First-principles data

[DFT-PBEsol] half-Heusler ScAuSn, under an applied pressure of 0.5 GPa: unit-cell parameter a = 6.410 Å, ρ = 9.094 g/cc, mean distance to the closest neighbouring atom = 2.776 Å, shortest Au nearest-neighbour distance = 2.776 Å, first-shell Au bond distance (max.) = 2.776 Å, volumetric strain = -0.464 %; vs expt.: ScAuSn (F-43m) at ambient pressure: a = 6.419 Å (X-ray diffraction)
[DFT-PBEsol] LaIrSi3 in I4mm, +2% biaxial strain parallel to (001): unit-cell parameter a = 4.340 Å, cell parameter along the c axis = 9.662 Å, ρ = 7.580 g/cc, mean distance to the closest neighbouring atom = 2.539 Å, shortest Si nearest-neighbour distance = 2.363 Å, first-shell Si bond distance (max.) = 2.608 Å; vs expt.: unstrained LaIrSi3 (BaNiSn3-type tetragonal, I4mm): a = 4.278, c = 9.831 Å (300 K, powder neutron diffraction)
[DFT-PBEsol] ZnTe: unit-cell parameter a = 6.071 Å, ρ = 5.729 g/cc, mean distance to the closest neighbouring atom = 2.629 Å, average distance from Zn to its 4 nearest neighbors = 2.629 Å; vs expt.: a = 6.102 Å (zincblende), density 5.72 g/cm³
[DFT-PBEsol] wurtzite MgSe, under an applied pressure of 3 GPa: unit-cell parameter a = 4.149 Å, cell parameter along the c axis = 6.635 Å, ρ = 3.468 g/cc, mean distance to the closest neighbouring atom = 2.521 Å, shortest Se nearest-neighbour distance = 2.521 Å, first-shell Se bond distance (max.) = 2.530 Å; vs expt.: MgSe (hexagonal, P63mc) at ambient pressure: a = 4.145, c = 6.723 Å; MgSe (rock salt, Fm-3m) at ambient pressure: density 4.21 g/cm³